First-principles data

Calculations on rock salt InN [Fm-3m, cubic] with CHGNet 0.3.0 (machine-learned potential) yield an isotropic aggregate VP of 4.230 km/s, a transverse acoustic velocity vT in polycrystalline form of 2.063 km/s and a θD from elastic constants of 291.9 K. Experimentally, InN (wurtzite, P63mc) has a Debye temperature of 660 K (calorimetric, calorimetry). Calculations on ordered Si0.5Sn0.5 [Fm-3m, cubic] with r2SCAN+D3(BJ)-ATM yield an isotropic aggregate VP of 4.526 km/s, a transverse acoustic velocity vT in polycrystalline form of 2.258 km/s and a θD from elastic constants of 269.8 K. With PET-OMat-S (machine-learned potential), we obtain for Si3As4 [P-43m, cubic] an isotropic aggregate VP of 5.133 km/s, a transverse acoustic velocity vT in polycrystalline form of 3.117 km/s and a θD from elastic constants of 365.4 K. Calculations on NbLi3S4 [P-43m, cubic] with PET-MAD-S 1.6 (machine-learned potential) yield an isotropic aggregate VP of 3.015 km/s, a transverse acoustic velocity vT in polycrystalline form of 1.401 km/s and a θD from elastic constants of 154.6 K. With SevenNet-0 (machine-learned potential), we obtain for PbRb2Cl6 [Fm-3m, cubic] an isotropic aggregate VP of 1.845 km/s, a transverse acoustic velocity vT in polycrystalline form of 0.885 km/s and a θD from elastic constants of 92.70 K. With DFT (PBEsol), we obtain for L10 FeNi an isotropic aggregate VP of 6.197 km/s, a transverse acoustic velocity vT in polycrystalline form of 3.384 km/s and a θD from elastic constants of 508.9 K. When FeNi (alloy, Fm-3m) is measured, the Debye temperature is 419 K (from elastic constants, from low-temperature single-crystal elastic constants). With MACE-MPA-0 (machine-learned potential), we obtain for VO [Pm-3m, cubic] an isotropic aggregate VP of 6.812 km/s, a transverse acoustic velocity vT in polycrystalline form of 3.488 km/s and a θD from elastic constants of 506.8 K. As measured, VO (Fm-3m) has a Debye temperature of 614 K. With SevenNet-0 (machine-learned potential), we obtain for AgCl [F-43m, cubic] an isotropic aggregate VP of 3.094 km/s, a transverse acoustic velocity vT in polycrystalline form of 1.030 km/s and a θD from elastic constants of 115.1 K. In the lab, AgCl (Fm-3m) shows a Debye temperature of 180 K. In the lab, AgCl (rock salt, Fm-3m) shows a longitudinal speed of sound of 3.114 km/s (295 K, Hill average of single-crystal elastic constants, ultrasonic pulse) and a transverse speed of sound of 1.206 km/s (300 K, Hill average of single-crystal constants, ultrasonic pulse). Calculations on rock-salt LaN [Fm-3m] with DFT (PBEsol) yield an isotropic aggregate VP of 5.728 km/s, a transverse acoustic velocity vT in polycrystalline form of 3.248 km/s and a θD from elastic constants of 407.0 K. Experiment gives it a Debye temperature of 300 K (B1, calorimetric, computed per mole of metal atoms, not per mole of all atoms, low-temperature specific heat). Calculations on ordered Na0.75Li0.25Br [P-43m, cubic] with MACE-MPA-0 (machine-learned potential) yield an isotropic aggregate VP of 2.692 km/s, a transverse acoustic velocity vT in polycrystalline form of 0.938 km/s and a θD from elastic constants of 98.40 K. With PET-OMAD-S (machine-learned potential), we obtain for In2Ga2AlSb5 [C222] an isotropic aggregate VP of 3.731 km/s, a transverse acoustic velocity vT in polycrystalline form of 2.075 km/s and a θD from elastic constants of 219.0 K. Calculations on BiGa [F-43m, cubic] (in the unit cell of GaSb) with DFT (PBEsol) yield an isotropic aggregate VP of 3.439 km/s, a transverse acoustic velocity vT in polycrystalline form of 1.644 km/s and a θD from elastic constants of 180.1 K. With SevenNet-l3i5 (machine-learned potential), we obtain for Al4CdMgO8 [F-43m, cubic] an isotropic aggregate VP of 8.146 km/s, a transverse acoustic velocity vT in polycrystalline form of 4.191 km/s and a θD from elastic constants of 641.1 K. With MACE-MPA-0 (machine-learned potential), we obtain for cubic TiPbO3 [Pm-3m, cubic] an isotropic aggregate VP of 6.067 km/s, a transverse acoustic velocity vT in polycrystalline form of 3.335 km/s and a θD from elastic constants of 476.1 K. Experiment gives TiPbO3 (P4mm) a Debye temperature of 337 K (polycrystal, calorimetric, specific heat). Calculations on cubic perovskite MgCsF3 with PET-OMat-S (machine-learned potential) yield an isotropic aggregate VP of 4.936 km/s, a transverse acoustic velocity vT in polycrystalline form of 2.817 km/s and a θD from elastic constants of 374.6 K. Calculations on rock-salt VN [Fm-3m] with DFT (PBE) yield an isotropic aggregate VP of 9.279 km/s, a transverse acoustic velocity vT in polycrystalline form of 5.116 km/s and a θD from elastic constants of 824.0 K. As measured, it has a Debye temperature of 420 K (B1, calorimetric, computed per mole of metal atoms, not per mole of all atoms, low-temperature specific heat).